Simulation summary

Q: What does DFT (PBEsol) give for TiNbO<sub>4</sub> [#65]?
A: The volume is 11.0 Å³ per atom.

Task: estimate the DFT (PBE) result for orthorhombic nickel germanide [#62].
Answer: volume 13.7 Å³ per atom
Experiment gives NiGe (Pnma) a volume of 13.40 Å³/atom (diffraction).

Q: What does PET-MAD-S 1.6 (machine-learned potential) give for TiMoN<sub>2</sub> [#164]?
A: The volume is 9.9 Å³ per atom.

Task: estimate the PET-OMat-S (machine-learned potential) result for Pt<sub>3</sub>Si<sub>2</sub> [#63].
Answer: volume 15.2 Å³ per atom

Task: estimate the DFT (PBEsol) result for ordered Ge<sub>1.5</sub>Si<sub>1.5</sub>N<sub>4</sub> [#44].
Answer: volume 9.1 Å³ per atom

Task: estimate the CHGNet 0.3.0 (machine-learned potential) result for L10 MnGa [#123].
Answer: volume 13.6 Å³ per atom

Q: What does DFT-LDA give for ordered Si<sub>0.5</sub>Ge<sub>1.5</sub>N<sub>2</sub>O [#1]?
A: The volume is 13.0 Å³ per atom.

Task: estimate the DFT (PBE) result for ordered Si<sub>0.5</sub>Ge<sub>0.5</sub>O<sub>2</sub> [#20].
Answer: volume 15.0 Å³ per atom

Task: estimate the MEAM (force field) result for SiC<sub>3</sub> [#115].
Answer: volume 7.0 Å³ per atom

Q: What does PET-MAD-S 1.6 (machine-learned potential) give for ordered TiGe<sub>0.5</sub>Si<sub>1.5</sub> [#5]?
A: The volume is 14.3 Å³ per atom.

Q: What does DFT-LDA give for zircon-type hafnium silicate?
A: The volume is 10.5 Å³ per atom.
In the lab, it shows a volume of 10.73 Å³/atom (diffraction).

Q: What does DFT-LDA give for Hg8SeS3Te4 [P3m1]?
A: The volume is 29.6 Å³ per atom.